1. Ni4GeSi3 in Pm, no. 6: GFN1-xTB (tight binding) (remark: doubtful: it relaxed to a cell whose proportions differ from the given one's by over 8%) volume 13.8 Å³/atom
2. Ni in Fm-3m, +0.75% biaxial strain in the (111) plane: MEAM (force field) volume 11.0 Å³/atom; vs measured: unstrained Ni (Fm-3m): volume 10.94 Å³/atom (293 K, diffraction)
3. CsRbTiBr3I3 in C2: DFT (PBE) volume 39.9 Å³/atom
4. Sn2Ge3Te5 in C2/m, no. 12, biaxially strained by +0.5% in the (001) plane: rev-vdW-DF2 volume 30.5 Å³/atom
5. CaTiO3 in Amm2, no. 38: PET-MAD-S 1.6 (machine-learned potential) volume 11.6 Å³/atom; vs measured: CaTiO3 (Pnma): volume 11.17 Å³/atom (298 K, diffraction)
6. Ba2TiSnO6 in P4/mmm, no. 123, biaxially strained by +2.4% in the (001) plane: PET-MAD-S 1.6 (machine-learned potential) volume 13.9 Å³/atom
7. Ba2ZrTiO6 in P4/mmm, no. 123, biaxially strained by +2.4% in the (001) plane: DFT (PBEsol) volume 14.1 Å³/atom
8. InAl5N6 in R3: AM05 volume 11.2 Å³/atom
9. ZrSnCl8 in P2: DFT-LDA volume 24.4 Å³/atom
10. Si2GeO6 in C222, no. 21, biaxially strained by +0.8% in the (001) plane: PET-OMat-S (machine-learned potential) volume 15.0 Å³/atom
11. 1T-HfSe2: r2SCAN+rVV10 volume 25.2 Å³/atom
12. rock-salt InP: rVV10 volume 21.8 Å³/atom; vs measured: InP (F-43m): volume 25.03 Å³/atom (diffraction)